Computed values

## Sn2SbSe4(100) (#43), d_slab = 6.9 Å
HSE06 results
calculated band gap E_g: 0.0 eV

## copper chromium disulfide(11-20) (#160), d_slab = 3.5 Å
PBEsol results
calculated band gap E_g: 0.0 eV
lab value: CuCrS2 (R3m): band gap 0.83 eV (nanostructure, UV-vis-NIR absorption)

## Ga2BAs2Sb(100) (#44), d_slab = 3.9 Å
LDA results
calculated band gap E_g: 1.4 eV

## WReSe4 (#59), free-standing 2D crystal, 2 monolayers
r2SCAN+D3(BJ) results
calculated band gap E_g: 0.0 eV

## WPd2 (#71)
HSE06 results
calculated band gap E_g: 0.0 eV

## Cu4Zn2TiGeS8 (#6)
rVV10 results
calculated band gap E_g: 0.9 eV

## CuAlSe2 (P42/m), (101) surface, 16.7 Å film
HSE12 results
calculated band gap E_g: 3.6 eV
lab value: bulk CuAlSe2 (I-42d): band gap 2.74 eV (single crystal, 77 K, photoreflectance A exciton)

## La2AuCu (#31)
optB86b-vdW results
calculated band gap E_g: 0.0 eV